DFT results

rhombohedral ordered Mg$_{0.4}$Cd$_{0.4}$Hg$_{0.2}$Te (R3m, no. 160) by DFT (PBEsol) → elastic-constant Debye temperature T$_D$ 159.7 K
HfSSe (P3m1), at 2 GPa by r2SCAN+D3(BJ) → calculated E$_g$^dir 1.312 eV
orthorhombic Ba$_5$CaSr$_3$Mg$_3$ (Cmm2, no. 35) by SG4 → V/N 46.7 Å3/atom
rhombohedral ordered Sn$_{0.4}$Si$_{0.1}$Ge$_{0.5}$ (R3m, no. 160) by optB88-vdW → calculated VBM–CBM gap 0.00 eV
monoclinic ordered GaTa$_{0.5}$Nb$_{0.5}$O$_4$ (Cm, no. 8) by DFT (PBEsol) (remark: doubtful) → electron band mass 1.75 m_0
cubic ZrIrCoAl (F-43m, no. 216) by WC → net magnetic moment μ 0.25 Bohr magnetons per atom
orthorhombic Ta$_2$NbAu$_6$Ga$_3$ (Cmmm, no. 65) by DFT (PBEsol) (remark: doubtful: the cell and its end members may not have kept one structure) → energy of mixing ΔE$_{mix}$ (reference states: NbAu$_2$Ga and TaAu$_2$Ga, both in space group P4/mmm) -0.947 meV per atom
AlTaO4 (F-43m) by HSE06 hybrid DFT (remark: without LO-TO splitting) → top zone-centre optical mode 1078 cm⁻¹
triclinic ordered In$_{1.5}$Ga$_{0.5}$S$_2$Te (P1, no. 1) by SCAN+rVV10 → V/N 28.9 Å3/atom
monoclinic ordered In$_{0.75}$Ga$_{0.25}$P$_{0.75}$As$_{0.25}$ (Cm, no. 8), -2.4% biaxial strain in the (001) plane by HSE06 hybrid DFT → longest In–X distance (X = first-shell neighbor) 2.595 angstrom, perpendicular strain ε$_⊥$ along the (001) normal 2.020 %
rhombohedral PbCdSSe (R3m, no. 160) by DFT-LDA → formation enthalpy -0.54 eV atom⁻¹
tetragonal Cd$_2$SiS$_4$ (I-42m, no. 121), +3% uniaxial strain along [100] by DFT (PBEsol) → static dielectric constant 9.3
hexagonal HfGe (P6$_3$/mmc, no. 194), started as wurtzite by PET-OMAD-S (machine-learned potential) → formation enthalpy -0.21 eV atom⁻¹
GaAl2P3 (C222) by DFT (PBEsol) → K$_0$ 86 GPa
trigonal CrTiSi$_2$C$_4$ (P3m1, no. 156) by DFT (PBEsol) (remark: without LO-TO splitting) → top zone-centre optical mode 820 cm⁻¹
cubic Ta$_3$In (Pm-3n, no. 223), at 6 GPa by HSE06 hybrid DFT → calculated VBM–CBM gap 0.00 eV
rock salt cadmium sulphide, +2% biaxial strain in the (111) plane by TM → V/N 20.4 Å3/atom [lab value: unstrained CdS (F-43m): volume = 24.81 Å³/atom (diffraction)]
IrIn2 (P-62m) by PET-MAD-S 1.6 (machine-learned potential) → V/N 19.3 Å3/atom
Rb2O (R-3m) by SevenNet-l3i5 (machine-learned potential) → formation enthalpy -0.93 eV atom⁻¹ [lab value: Rb2O (Fm-3m): formation enthalpy = -339 kJ/mol (298 K)]
Cs3Li3Sb2 (R-3m) by HSE06 hybrid DFT → calculated E$_g$^dir 2.013 eV
tetragonal Sc$_6$In$_4$AlGa (I4/mmm, no. 139) by PET-MAD-S 1.6 (machine-learned potential) → V/N 21.2 Å3/atom
cubic Co$_5$Al$_3$ (Im-3m, no. 229) by DFT (PBEsol) (remark: without LO-TO splitting) → top zone-centre optical mode 409 cm⁻¹
LaY4Ag (P4/mmm) by SevenNet-0 (machine-learned potential) → V/N 30.7 Å3/atom
orthorhombic Ga$_2$NP (Pmc2$_1$, no. 26) by r2SCAN meta-GGA → calculated E$_g$^dir 0.591 eV
orthorhombic Pt$_4$AgTi$_3$Cu$_2$ (Pmmm, no. 47) by BLYP (remark: doubtful: it includes the strain energy of another functional's geometry) → formation enthalpy -0.52 eV atom⁻¹
rock salt zinc oxide by DFT (PBEsol) → static dielectric constant 25.6 [lab value: ZnO (P63mc): static permittivity = 8.33]
rhombohedral BaPdZnAl (R3m, no. 160) by DFT (PBEsol) → K$_0$ 54 GPa
TiCuCoAl (F-43m) by HSE06 hybrid DFT → calculated VBM–CBM gap 0.00 eV
trigonal lithium aluminum selenide (P-3m1, no. 164), on the lattice of LiAlS2 by AM05 → calculated VBM–CBM gap 1.60 eV [lab value: unstrained LiAlSe2 (Pna21): band gap = 3.6 eV (powder, optical band gap)]
rhombohedral Be$_2$Zn$_3$S$_2$Se$_3$ (R3m, no. 160) by SOGGA → formation enthalpy -0.70 eV atom⁻¹
cubic V$_3$PdN (Pm-3m, no. 221) by DFT-LDA → wavenumber of the lowest-lying optical phonon at the Brillouin zone centre (negative if imaginary) 167.1 cm⁻¹
trigonal ordered In$_{0.5}$Al$_{0.5}$P$_{0.5}$Sb$_{0.5}$ (P3m1, no. 156) by B3LYP → calculated E$_g$^dir 1.062 eV